Computed values

rhombohedral Au2Ti2Ta2N3 (space group R-3m) / DFT-r2SCAN / G: 83 GPa / modulus of elasticity: 223 GPa
LaMgBePN4 (space group P31) / DFT-r2SCAN / calculated electronic band gap: 3.21 eV
trigonal NiIr2O6 (space group P321) / DFT-r2SCAN / max. atomic moment: 1.02 μ_B / μ_0M_s: 0.22 T / magnitude of the spin polarisation P at the Fermi energy: 19 % / E(lowest non-FM order) − E(FM): -20 meV per magnetic atom
Co2NiPt3 (space group C2/m) / DFT-r2SCAN / ρ: 15.67 g cm⁻³ / cohesive energy per atom: 5.29 eV atom⁻¹ / electronic density of states at the Fermi level N(EF): 0.624 per eV per atom
orthorhombic LaDyAl2O6 (space group Pmn21) / SCAN / ρ: 7.14 g cm⁻³
monoclinic NbMo2O8 (space group C2/m), (001) face / RPBE / hydrogen adsorption energy calculated with the RPBE functional: 0.32 eV / sulfur adsorption energy calculated with the RPBE functional: 0.32 eV / difference in energy of adsorption (H minus S) at the GGA-RPBE level: -0.01 eV
sylvanite (AgAuTe4) / r2SCAN+rVV10 / bulk elastic modulus: 37 GPa [experiment: bulk modulus = 41.1 GPa (low-pressure monoclinic P2/c, single crystal, 300 K, high-pressure XRD)]
monoclinic Bi5SbO8(NO3)4 (space group P2), (001) face, atoms: as cut / r2SCAN+rVV10 / ionisation energy I at the semilocal level: 8.16 eV / electron affinity Eea calculated with a semilocal XC functional: 5.74 eV